First-principles data

GAM predicts that rhombohedral Cd2MgS4Zn [R3m] has a hole mass (harmonic mean over directions) of 0.546 m_e, a shear modulus (Hill average) of 20.96 GPa, a Young's modulus (Hill average) of 55.27 GPa, an elastic constant C11 of 83.95 GPa and an elastic constant C12 of 36.85 GPa.
PET-OMat-S (machine-learned potential) predicts that HfTi2Zn3 [P-3m1] has an elastic constant C44 of 42.45 GPa, a Poisson's ratio (Hill average) of 0.311, a longitudinal speed of sound in a polycrystal of 4.749 km/s, a transverse speed of sound in a polycrystal of 2.488 km/s and an elastic Debye temperature of 325.9 K.
r²SCAN gives Mo ((110) biaxial strain, ε = +0.8%) a volume of 15.8 Å³ per atom. As measured, unstrained Mo (Im-3m) has a volume of 15.57 Å³/atom (diffraction).
Stillinger-Weber (force field) gives monoclinic S3SeTeZn5 [Cm] a transverse speed of sound in a polycrystal of 2.728 km/s and an elastic Debye temperature of 323.2 K.
LDA gives rhombohedral Al2Ga2PSb3 [R3m] (remark: doubtful: it includes the strain energy of another functional's geometry) a formation energy of -0.14 eV per atom.
LDA predicts that hexagonal Gd2O2S [P-3m1] has a calculated band gap of 1.78 eV. Experimentally, it has an optical gap of 4.6 eV (roughly, at an unstated temperature).
r²SCAN+D3(BJ) predicts that orthorhombic F6NO2Ru [Cmmm] (remark: doubtful) has a lattice constant b of 6.838 Å, a shortest distance from N to its first shell of neighbours of 1.114 Å and a longest distance from N to its first shell of neighbours of 1.114 Å.
HISS predicts that tetragonal Nb3Ta2Ti [P4/mmm] (+3% uniaxial deformation along [110]) (remark: doubtful: it relaxed to a cell whose proportions differ from the given one's by over 8%) has a density of states within about 0.2 eV of the Fermi level of 0.953 states/eV per atom, an energy relative to the unstrained cell of -15.56 meV/atom and a uniaxial stress, positive in tension of -1.649 GPa.
r²SCAN gives β-Al2O5Ti (-1.2% uniaxial deformation along [010]) a longest distance from O to its first shell of neighbours of 2.141 Å and a mean transverse strain of 0.275 %.
PBEsol gives trigonal LiRhS2 [P-3m1] a bulk modulus of 75 GPa.
mBJ predicts that tetragonal As2CdSn [P-4m2] ((001) biaxial strain, ε = +1.2%) has a calculated band gap of 0.00 eV. As measured, unstrained As2CdSn (I-42d) has a band gap of 0.26 eV.
r²SCAN predicts that tetragonal CuLa3N [P4/mmm] has a resistivity from phonons at 300 K (in the basal plane) of 61.34 μΩ cm, a resistivity from phonons at 300 K (along c) of 137.4 μΩ cm, an electron-phonon coupling constant λ of 1.477 and an electrons' mean free path at 300 K of 1.865 nm.
SevenNet-l3i5 (machine-learned potential) gives rhombohedral HfInTe2 [R-3m] a formation energy of -0.52 eV per atom.
SevenNet-l3i5 (machine-learned potential) gives monoclinic Ag2In2S3Se [C2] ((001) biaxial strain, ε = +0.5%) an energy relative to the unstrained cell of 0.252 meV/atom and a mean in-plane stress, positive in tension of 0.308 GPa.
rVV10 predicts that trigonal GeS3Se3Zr2 [P3m1] ((10-10) biaxial strain, ε = +1.5%) (remark: without LO-TO splitting) has a highest zone-center phonon frequency of 312 cm⁻¹.
PBEsol gives t-HfO2 (under 2.5 GPa) an elastic constant C33 of 366.3 GPa, an elastic constant C44 of 38.51 GPa and a Poisson's ratio (Hill average) of 0.326. When HfO2 (phase not stated) at ambient pressure is measured, the Poisson's ratio is 0.25 (bulk value).